DFT results

Crystal; Symmetry; Case; Functional; Result; experimental value
Zn4SiGe3N8; #1; +2.4% [010] uniaxial strain; DFT (r2SCAN); "lattice constant a 5.395 Å; lattice constant b 5.564 Å; lattice constant c 6.289 Å; density 5.452 g/cm³; mean distance to the nearest neighbour 1.857 Å; shortest distance from Si to its first shell of neighbours 1.747 Å"; -
Ni3PtSiGe3; #6; -; DFT (PBEsol); "lattice constant a 5.362 Å; lattice constant b 3.476 Å; lattice constant c 5.821 Å; density 9.447 g/cm³; mean distance to the nearest neighbour 2.342 Å; β of the conventional cell 90.03 °"; -
TaAlO4; #65; (100) biaxial strain, ε = +2%; DFT (PBE); "lattice constant a 6.417 Å; lattice constant b 6.721 Å; lattice constant c 3.064 Å; density 6.833 g/cm³; mean distance to the nearest neighbour 1.985 Å; shortest distance from Al to its first shell of neighbours 1.959 Å"; unstrained TaAlO4 (alumotantite, Pbcn): density = 7.47 g/cm³
GeSiCSn; R3m; -; DFT (PBE); "lattice constant a 3.770 Å; lattice constant c 18.57 Å; density 5.041 g/cm³; mean distance to the nearest neighbour 2.114 Å; shortest distance from Si to its first shell of neighbours 1.902 Å; longest distance from Si to its first shell of neighbours 1.902 Å"; -
EuCo2Si2; I4/mmm; -2% biaxial strain in the (001) plane; DFT (PBE); "lattice constant a 3.836 Å; lattice constant c 10.24 Å; density 7.183 g/cm³; mean distance to the nearest neighbour 2.415 Å; shortest distance from Si to its first shell of neighbours 2.259 Å; longest distance from Si to its first shell of neighbours 2.259 Å"; unstrained EuCo2Si2 (I4/mmm): a = 3.913, c = 9.825 Å (30 K, synchrotron powder diffraction)
V4BAsP; P-62m; -; DFT (PBE); "lattice constant a 9.792 Å; lattice constant c 3.221 Å"; -
SnTiSr2O6; #225; -; DFT (PBEsol); "lattice constant a 7.955 Å; density 5.776 g/cm³; mean distance to the nearest neighbour 2.127 Å; shortest distance from Sn to its first shell of neighbours 2.033 Å; longest distance from Sn to its first shell of neighbours 2.033 Å"; -
layered LiNiO2; R-3m; -1.6% biaxial strain in the (0001) plane; DFT (PBEsol); "lattice constant a 2.812 Å; lattice constant c 14.15 Å; density 5.019 g/cm³; mean distance to the nearest neighbour 1.972 Å; shortest distance from Ni to its first shell of neighbours 1.936 Å; longest distance from Ni to its first shell of neighbours 1.936 Å"; "unstrained LiNiO2 (R-3m): density = 4.8 g/cm³; unstrained LiNiO2 (layered, hexagonal, R-3m): a = 2.88, c = 14.18 Å"
InLi2Sb; #123; (001) biaxial strain, ε = +1.6%; DFT (PBEsol); lattice constant a 3.417 Å; -
monoclinic FePO4; #14; -; PBE+U; "lattice constant a 5.615 Å; lattice constant b 7.577 Å; lattice constant c 9.326 Å; β of the conventional cell 119.3 °"; a = 5.48 Å (powder, diffraction, on the paper's own axes)
TaAlSe2Te2; -; 2D slab, uniaxially strained by +3% along a shortest lattice vector; DFT (PBEsol); "lattice constant a 3.498 Å; lattice constant b 6.686 Å; mean distance to the nearest neighbour 2.611 Å; height between the outermost atoms 3.401 Å; shortest distance from Te to its first shell of neighbours 2.768 Å; longest distance from Te to its first shell of neighbours 2.893 Å"; -
GaCuBaP2; #119; -; DFT (PBEsol); "lattice constant a 3.902 Å; lattice constant c 13.05 Å; density 5.559 g/cm³; mean distance to the nearest neighbour 2.603 Å"; -
Ru5Si3; #55; -2.4% [001] uniaxial strain; DFT-LDA; "lattice constant a 5.247 Å; lattice constant b 9.797 Å; lattice constant c 3.899 Å; density 9.770 g/cm³; mean distance to the nearest neighbour 2.400 Å; shortest distance from Si to its first shell of neighbours 2.370 Å"; -
HgTiO3; R-3c; -; DFT (PBEsol); "lattice constant a 5.367 Å; lattice constant c 13.64 Å; density 8.681 g/cm³; mean distance to the nearest neighbour 2.026 Å"; a = 5.378, c = 13.604 Å (X-ray diffraction)
Ti2ZrHfO8; #21; -; DFT (PBEsol); "lattice constant a 5.490 Å; lattice constant b 10.10 Å; lattice constant c 5.490 Å; density 5.385 g/cm³; mean distance to the nearest neighbour 1.977 Å"; -
NiIrTi2Si2; #31; (100) biaxial strain, ε = +1.5%; DFT (r2SCAN); "lattice constant a 3.677 Å; lattice constant b 6.312 Å; lattice constant c 7.237 Å; density 7.963 g/cm³; mean distance to the nearest neighbour 2.442 Å; shortest distance from Ir to its first shell of neighbours 2.349 Å"; -
NiPt7; #10; -; DFT (PBEsol); "lattice constant a 4.738 Å; lattice constant b 2.745 Å; lattice constant c 9.087 Å; density 20.33 g/cm³; mean distance to the nearest neighbour 2.690 Å; β of the conventional cell 100.1 °"; -
AuPd; #129; -; DFT (r2SCAN); "lattice constant a 2.840 Å; lattice constant c 8.060 Å; density 15.50 g/cm³; mean distance to the nearest neighbour 2.804 Å"; -
InGaZnO4; R3m; -1% biaxial strain in the (0001) plane; DFT (PBEsol); "lattice constant a 3.282 Å; lattice constant c 26.00 Å; density 6.449 g/cm³; mean distance to the nearest neighbour 1.978 Å; shortest distance from O to its first shell of neighbours 1.895 Å; longest distance from O to its first shell of neighbours 2.184 Å"; InGaZnO4 (R-3m): density = 6.1 g/cm³ (single crystal, epitaxial film, X-ray reflectivity)
alpha-SnO; P4/nmm; +0.5% biaxial strain in the (001) plane; PBE+D3(BJ); "lattice constant a 3.857 Å; lattice constant c 4.730 Å; density 6.358 g/cm³; mean distance to the nearest neighbour 2.248 Å; shortest distance from O to its first shell of neighbours 2.248 Å; longest distance from O to its first shell of neighbours 2.248 Å"; "unstrained SnO (B10 type, P4/nmm): a = 3.81, c = 4.82 Å; unstrained SnO (tetragonal, P4/nmm): density = 6.446 g/cm³"
AuGdAs2; #64; -; PBE+U; "lattice constant a 5.741 Å; lattice constant b 5.768 Å; lattice constant c 20.43 Å"; -
AuAlO2; R-3m; -; DFT (PBEsol); "lattice constant a 2.834 Å; lattice constant c 18.64 Å; density 9.832 g/cm³; mean distance to the nearest neighbour 2.100 Å"; -
VTiHfN3; #156; -; DFT (r2SCAN); "lattice constant a 3.069 Å; lattice constant c 7.327 Å; density 8.874 g/cm³; mean distance to the nearest neighbour 2.134 Å"; -
Ba2CsPI2; #187; -; DFT-LDA; "lattice constant a 4.581 Å; lattice constant c 13.44 Å; density 4.706 g/cm³; mean distance to the nearest neighbour 3.395 Å; shortest distance from P to its first shell of neighbours 3.163 Å; longest distance from P to its first shell of neighbours 3.163 Å"; -
AlBNP; Pmm2; -; PBE+D3(BJ); "lattice constant a 2.912 Å; lattice constant b 5.455 Å; lattice constant c 6.074 Å; density 2.848 g/cm³; mean distance to the nearest neighbour 1.670 Å"; -
TiSe2; #137; 2 GPa; DFT (PBE); "lattice constant a 4.436 Å; lattice constant c 6.412 Å; density 5.417 g/cm³; mean distance to the nearest neighbour 2.562 Å; shortest distance from Ti to another atom 2.562 Å"; TiSe2 (hexagonal, P-3m1) at ambient pressure: density = 5.26 g/cm³
TiHfSi2; #11; (100) biaxial strain, ε = +1%; DFT (PBE); "lattice constant a 5.121 Å; lattice constant b 3.756 Å; lattice constant c 6.828 Å; density 7.145 g/cm³; mean distance to the nearest neighbour 2.552 Å; shortest distance from Si to its first shell of neighbours 2.440 Å"; -
PdNiGe2; #11; -; DFT (PBE); "lattice constant a 5.656 Å; lattice constant b 3.522 Å; lattice constant c 6.103 Å; density 8.478 g/cm³; mean distance to the nearest neighbour 2.422 Å; β of the conventional cell 90.31 °"; -
δ3-MoN; -; (0001) biaxial strain, ε = -1.2%; DFT (PBE); "lattice constant a 5.681 Å; lattice constant c 5.707 Å; density 9.158 g/cm³; mean distance to the nearest neighbour 2.144 Å; shortest distance from N to its first shell of neighbours 2.126 Å; longest distance from N to its first shell of neighbours 2.222 Å"; "unstrained MoN (hexagonal, P63mc): a = 5.725, c = 5.608 Å (superstructure cell with doubled axes); unstrained MoN (phase not stated): density = 9180 kg/m³"
MoZrHf2N4; #156; -; DFT (PBEsol); "lattice constant a 3.041 Å; lattice constant c 11.36 Å; density 10.95 g/cm³; mean distance to the nearest neighbour 2.234 Å; shortest distance from Zr to its first shell of neighbours 2.307 Å; longest distance from Zr to its first shell of neighbours 2.327 Å"; -
Pd3IrSi4; #6; 8 GPa; DFT (PBE); "lattice constant a 5.504 Å; lattice constant b 3.412 Å; lattice constant c 6.080 Å; density 9.072 g/cm³; mean distance to the nearest neighbour 2.412 Å; mean distance from the Ir site to its 6 nearest neighbours 2.447 Å"; -
SbGaSe2Te; Cm; +1% biaxial strain in the (100) plane; PBE+D3(BJ); "lattice constant a 18.50 Å; lattice constant b 3.982 Å; lattice constant c 6.974 Å; density 6.210 g/cm³; mean distance to the nearest neighbour 2.721 Å; shortest distance from Sb to its first shell of neighbours 2.757 Å"; -